DFT results

Formula	Space group	Case	experiment	Method	Result
matlockite-type bismuth oxyiodide	-	Cd_Bi center, site fraction 1/8	-	PBE+D3(BJ)	cell parameter a 3.969 Å; c 9.308 Å; ⟨dNN⟩ (dopant site, 4-fold coordination) 2.392 Å; relative change in volume per atom 0.406 %
orthorhombic PtNiAl₂	Pmn2₁, orthorhombic	-	-	DFT-PBEsol	cell parameter a 4.122 Å; cell length b 5.132 Å; c 5.145 Å
WSSe	-	isolated sheet	-	DFT-PBE	cell parameter a 11.27 Å; vertical height h between the lowest and highest atoms 3.250 Å
triclinic FeTi₂P₂Cl₂	P1, triclinic	Se_P center (4-fold site), site fraction 1/8	-	DFT-PBEsol	cell parameter a 3.373 Å; cell length b 5.969 Å; c 6.521 Å; ⟨dNN⟩ (dopant site, 4-fold coordination) 2.484 Å
orthorhombic HfZr₃O₈	Pmm2, orthorhombic	-	-	DFT-r2SCAN	cell parameter a 3.593 Å; cell length b 7.184 Å; c 5.213 Å
rhombohedral Cd₃HgTe₄	R3m, rhombohedral	-	-	DFT-PBE	cell parameter a 4.689 Å; c 45.88 Å
In2GaAlP4	Cm	-	-	DFT-PBEsol	cell parameter a 26.22 Å; cell length b 4.001 Å; c 6.941 Å; interaxial angle β in the conventional cell 95.09 degrees
trigonal W₂SSe₃	P3m1, trigonal	Br_S center, site fraction 1/4	-	PBE+D3(BJ)	cell parameter a 3.251 Å; c 12.71 Å; ⟨dNN⟩ (dopant site, 3-fold coordination) 2.630 Å; relative change in volume per atom 0.916 %
4H-Ag	P63/mmc	Pb substituting for Ag (site 2 of 2), 1 in 36	-	DFT-PBEsol	cell parameter a 2.882 Å; c 9.422 Å; ⟨dNN⟩ (dopant site, 12-fold coordination) 2.938 Å; relative change in volume per atom 1.398 %
trigonal HfNbSnS₆	P3m1, trigonal	Cl_S center (site 5 of 6), site fraction 1/24	-	PBE+D3(BJ)	cell parameter a 3.563 Å; c 17.32 Å; ⟨dNN⟩ (dopant site, 3-fold coordination) 2.711 Å; relative change in volume per atom 1.658 %
CoCuO4	Cmmm	Zn substituting for Cu, 1 in 4	-	DFT-PBEsol	cell parameter a 6.073 Å; cell length b 6.299 Å; c 2.898 Å; ⟨dNN⟩ (dopant site, 6-fold coordination) 1.970 Å; relative change in volume per atom 2.000 %
CaMgAsBr	Pmm2	-	-	DFT-PBE	cell parameter a 4.590 Å; cell length b 4.758 Å; c 6.133 Å
tetragonal MoGeSi	I4mm, tetragonal	Mn_Mo center, site fraction 1/9	-	DFT-PBE	cell parameter a 3.265 Å; c 8.061 Å; ⟨dNN⟩ (dopant site, 10-fold coordination) 2.646 Å; relative change in volume per atom -1.007 %
trigonal HgZn₃Te₄	P3m1, trigonal	Al_Zn center (site 1 of 3), 16.7% Al-doped	-	DFT-r2SCAN	cell parameter a 4.459 Å; c 14.34 Å; ⟨dNN⟩ (dopant site, 4-fold coordination) 2.676 Å; relative change in volume per atom 2.035 %
rhombohedral GaAlO₃	R32, rhombohedral	Zn_Al center, site fraction 1/8	-	DFT-PBEsol	cell parameter a 4.910 Å; c 13.28 Å; ⟨dNN⟩ (dopant site, 6-fold coordination) 2.048 Å; relative change in volume per atom 1.203 %
ThOs2Si2	I4/mmm	Au substituting for Os, 1 in 10	-	DFT-r2SCAN	cell parameter a 4.208 Å; c 9.896 Å; ⟨dNN⟩ (dopant site, 4-fold coordination) 2.537 Å; relative change in volume per atom 0.592 %
hexagonal ZrMoN₂	P6̄m2, hexagonal	W_Mo center, 8.33% W-doped	-	DFT-r2SCAN	cell parameter a 3.641 Å; c 4.464 Å; ⟨dNN⟩ (dopant site, 5-fold coordination) 2.104 Å; relative change in volume per atom -0.024 %
ReNCl4	I4	-	a = 8.267, c = 4.051 Å (crystal structure determination)	rev-vdW-DF2	cell parameter a 8.209 Å; c 3.991 Å
MgY2Ge2	P4/mbm	Si substituting for Ge, 12.5% Si	-	DFT-PBEsol	cell parameter a 7.195 Å; c 4.184 Å; mean dopant–nearest-neighbour distance 2.462 Å; relative change in volume per atom -0.348 %
orthorhombic Nb₂AsP	Imm2, orthorhombic	-	-	DFT-PBEsol	cell parameter a 3.355 Å; cell length b 3.403 Å; c 11.45 Å; density ρ 7.415 g/cm3; mean NN distance 2.541 Å; min. internuclear distance 2.515 Å
D023 zirconium trialuminide	I4/mmm, tetragonal	W_Zr center, 25% W-doped	-	DFT-r2SCAN	cell parameter a 3.953 Å; c 16.94 Å; ⟨dNN⟩ (dopant site, 12-fold coordination) 2.836 Å; relative change in volume per atom -4.022 %
trigonal WMoPt₃Al₇	P312, trigonal	Ga_Pt center (site 2 of 3), 16.7% Ga-doped	-	DFT-r2SCAN	cell parameter a 4.942 Å; c 8.515 Å; ⟨dNN⟩ (dopant site, 12-fold coordination) 2.790 Å; relative change in volume per atom 0.288 %
trigonal ScAgGe	P31m, trigonal	-	-	DFT-r2SCAN	cell parameter a 6.883 Å; c 4.031 Å
tetragonal AuAg₉In₂	P4/mmm, tetragonal	-	-	DFT-r2SCAN	cell parameter a 4.192 Å; c 12.31 Å